Computed values

- NaFe10Co12Bi2 [Pmma, orthorhombic]: DFT-r2SCAN formation energy -0.16 eV per atom
- Mn4Ni7Sn6 [Im-3m, cubic]: DFT-r2SCAN formation energy -0.09 eV per atom
- K2VSbSe2S3 [P21/m]: r2SCAN+rVV10 formation energy -0.98 eV per atom
- NiTi(PO4)2 [C2/m, monoclinic]: r2SCAN+U formation energy -2.51 eV per atom
- Sr3Th2Sn2As6 [P-3m1, trigonal]: HSEsol formation energy -1.17 eV per atom
- Pt2AuAl [P4/mmm, tetragonal]: DFT-r2SCAN formation energy -0.66 eV per atom
- La5Ge4 [Pnma, orthorhombic]: DFT-r2SCAN formation energy -0.95 eV per atom
- Ca2ZnTiO5 [Pnma]: r2SCAN+rVV10 formation energy -3.01 eV per atom
- RuIr3Zn12 [P-6m2, hexagonal]: DFT-r2SCAN formation energy -0.20 eV per atom
- CsNO3 [Pmmn]: r2SCAN+rVV10 formation energy -1.14 eV per atom; vs lab value: CsNO3 (P31): formation enthalpy = -506.1 kJ/mol (298.15 K, National Bureau of Standards evaluation of thermochemical measurements)
- Zn14InGa3O20 [Pm, monoclinic]: DFT-r2SCAN formation energy -1.73 eV per atom
- Ba7Hf4Nb2O18N [I4/mmm]: DFT-r2SCAN formation energy -3.36 eV per atom
- Zn2Al2S5 [I-4m2, tetragonal]: DFT-r2SCAN formation energy -1.06 eV per atom
- CsHfReN4 [Pna21, orthorhombic]: r2SCAN+rVV10 formation energy -0.82 eV per atom
- Sr8Ni11Rh [P-3m1]: r2SCAN+rVV10 formation energy -0.04 eV per atom
- trigonal Y2O2S: r2SCAN+rVV10 formation energy -3.57 eV per atom